Simulation summary

formula  space group  method  remark  result  experimental value
Fe2Be13B4  No. 166  DFT-r2SCAN  -  mean atomic volume 7.4 A^3/atom  -
Y4CoPd3Sb4(210)  No. 215  r2SCAN+rVV10  -  E_surf 1.43 J/m²  -
Li11TiP5  No. 8  DD-RSH-CAM  -  calculated band gap 1.55 eV  -
NaNiPO4  Fdd2  r2SCAN+U  -  largest altermagnetic band splitting 0.33 eV; mean altermagnetic band splitting 0.042 eV; energy gain of the most stable altermagnetic configuration over the lowest non-altermagnetic one 0.4 meV per magnetic atom  -
K2TaTcO5F  No. 65  DFT-r2SCAN  -  bulk modulus B0 163 GPa  -
Al10Ge2O19(010)  No. 36  DFT-r2SCAN  perhaps lowered by a distortion  E_surf 1.46 J/m²  -
NaLiCuOF2  No. 1  DFT-r2SCAN  -  mean atomic volume 10.4 A^3/atom  -
Mo4CH2  No. 55  DFT-PBEsol  -  ρ_calc 9.32 g/cm^3; energy relative to competing phases -27 meV atom⁻¹; electronic DOS g(EF) 0.38 per eV per atom  -
YCoGe2  Cmcm  DFT-r2SCAN  -  mean atomic volume 17.5 A^3/atom  -
YNb3C3  No. 162  DFT-r2SCAN  -  calculated band gap 0.00 eV  -
LuMnC2  P63/mmc  DFT-PBEsol  -  bulk modulus B0 182 GPa  -
SrCa2O3  No. 164  derived from the RPA on formation and cohesion (on r2SCAN's orbitals)  -  RPA formation energy per O atom -6.29 eV  -
ScNi2Si2  No. 139  derived from VASP (r2SCAN) and from the RPA on formation and cohesion (on r2SCAN's orbitals)  -  RPA–DFT formation energy discrepancy 0.12 eV/atom  -
Cu5FeSc6O13  P3m1  r2SCAN+U  -  spin-spiral energy gain over the lowest collinear state 1.9 meV per magnetic atom; spin-spiral wavelength λ 5 angstrom; angular deviation δθ from collinearity for the nearest twisted spin pair in the magnetic spiral 60 deg; magnitude of the spin-spiral wave vector q 738 ° per nm  -
Ca5Cu4S7  No. 164  DFT-r2SCAN  -  E_f -1.60 eV/atom  -
MgAuAs  No. 62  DFT-r2SCAN  -  rigidity modulus 27 GPa; tensile modulus 72 GPa  -
Rh2SiSe5  R-3m  r2SCAN+rVV10  -  mean atomic volume 21.9 A^3/atom  -
Ga7Ge2  No. 38  DFT-r2SCAN  -  net magnetic moment μ 0.00 μ_B/atom  -
MnRhB  No. 62  DFT-r2SCAN  -  ρ_calc 8.22 g/cm^3; energy relative to competing phases 60 meV atom⁻¹; cohesive energy (E_coh) 5.37 eV/atom; electronic DOS g(EF) 0.30 per eV per atom  -
K4MnCl6  R-3c  r2SCAN+U+rVV10  -  E_f -2.10 eV/atom  -
Fe14CoGe  No. 65  DFT-r2SCAN  -  E_f -0.05 eV/atom  -
AlBO3  No. 15  DFT-r2SCAN  -  mean atomic volume 7.6 A^3/atom  AlBO3 (R-3c): volume = 7.91 Å³/atom (diffraction)
TiTaFe6  No. 166  DFT-r2SCAN  -  rigidity modulus 87 GPa; tensile modulus 222 GPa  -
Ni2MoO6  No. 21  r2SCAN+U  -  ρ_calc 4.06 g/cm^3; energy relative to competing phases 82 meV atom⁻¹  -